compound; symmetry; case; functional; remark; highest phonon wavenumber at q = 0 (without LO–TO splitting) [1/cm]; experimental value
ScLaCoO4; I4mm, no. 107; -; CHGNet 0.3.0 (machine-learned potential); without LO-TO splitting; 825; -
AlBiLa2O6; P4/mmm, no. 123; -; GGA-PBE; without LO-TO splitting; 762; -
Al2CS; R3m; -2% biaxial strain in the (0001) plane; GGA-PBE; without LO-TO splitting; 723; -
AlBAs2; R3m, no. 160; +1.5% axial strain in the [0001] direction; DFT-LDA; without LO-TO splitting; 624; -
BN; Fmm2, no. 42; -2% axial strain in the [010] direction; vdW-DF-cx; without LO-TO splitting; 1388; unstrained BN (hexagonal layered (h-BN), P63/mmc): highest zone-centre phonon 1365 cm⁻¹ (powder, Raman spectroscopy)
Sn3Si2GeO12; P2, no. 3; external pressure of 2.5 GPa; GGA-PBE; without LO-TO splitting; 988; -
SnHfSe4; -; atomically thin sheet, lattice fixed to that of HfSnS4; GGA-PBEsol; without LO-TO splitting; 243; -
Ge3Sn; P3m1, no. 156; -; GGA-PBEsol; without LO-TO splitting; 269; -
ZnCdTe2; P-4m2, no. 115; -; GGA-PBE; without LO-TO splitting; 159; -
TiSiO4; P-6m2, no. 187; under uniaxial strain of +3% in the [1-100] direction, other dimensions fixed; PET-OMAD-S (machine-learned potential); without LO-TO splitting; 1142; -
Cd3Se2Te; P3m1; +3% biaxial strain in the (0001) plane; MACE-MPA-0+D3(BJ) (machine-learned potential); without LO-TO splitting; 178; -
AgNaIBr; R3m, no. 160; -; GGA-PBE; "doubtful; without LO-TO splitting"; 182; -
TaNbP2; Imm2; +0.5% uniaxial strain along [010]; GGA-PBEsol; without LO-TO splitting; 400; -
ZnMgO2; P4/mmm, no. 123; -1.5% axial strain in the [100] direction; GGA-PBEsol; without LO-TO splitting; 489; -
BaS; P63/mmc; -; PBE+D3; without LO-TO splitting; 231; BaS (Fm-3m): highest zone-centre phonon 150 cm⁻¹ (infrared reflection TO mode)
TlScSe2; R-3m, no. 166; -3.6% axial strain in the [0001] direction; r2SCAN meta-GGA; without LO-TO splitting; 262; -